Computed values

HSE06@PBE predicts that BaHgF2Cl2 (space group #166) has a calculated smallest direct gap of 4.569 eV.

SCAN predicts that an isolated sheet of carbon (+4.8% uniaxial strain in its plane, at right angles to a shortest lattice vector, other dimensions held) has an electron affinity of 4.42 eV.

DFT-PBEsol predicts that In3Ag5O4 (space group Cm) has a volume of 18.5 Å³/atom.

rev-vdW-DF2 predicts that HgS (space group Cmcm) (on the lattice of PbS) has a mean Fermi velocity of 2.829 10⁵ m/s.

DFT (r2SCAN) gives niobium monophosphide (space group #109) (remark: without LO-TO splitting) a highest zone-center phonon frequency of 389 cm-1. In the lab, it shows a highest zone-centre phonon of 391 cm⁻¹ (single crystal, Raman at room temperature).

DFT-PBEsol gives aluminum zirconium oxide (Al2ZrO5) (space group #63) (+3.38% shear strain between [100] and [001]) a calculated smallest direct gap of 4.807 eV.

DFT-PBEsol gives LaAg2 (space group Imma) (+3% biaxial strain in the (010) plane) a lattice constant a of 4.936 Å, a lattice constant b of 6.866 Å, a lattice constant c of 8.375 Å, a density of 8.300 g/cm³, a mean distance to the nearest neighbour of 2.956 Å and a shortest distance from La to its first shell of neighbours of 3.213 Å.

DFT-PBEsol gives PbGe2 (space group P-3m1) (on the lattice of SnGe2) a mean distance to the nearest neighbour of 2.483 Å and a mean distance from the Pb site to its 4 nearest neighbours of 2.692 Å.

PET-OMat-S (machine-learned potential) gives cobalt nickel gallium nitride (Co2NiGaN) (space group #123) a volume of 10.6 Å³/atom.

DFT-PBE gives Sc2GeSiO7 (space group #8) a mean distance from the Sc site to its 6 nearest neighbours of 2.143 Å.

WC gives tin lead germanide (SnPbGe2) (space group #115) a density of states within about 0.2 eV of the Fermi level of 0.116 states/eV per atom.

DFT-PBE predicts that scandium aluminum oxide (ScAl3O6) (space group #146) has a mean electron effective mass of 2.59 m_e.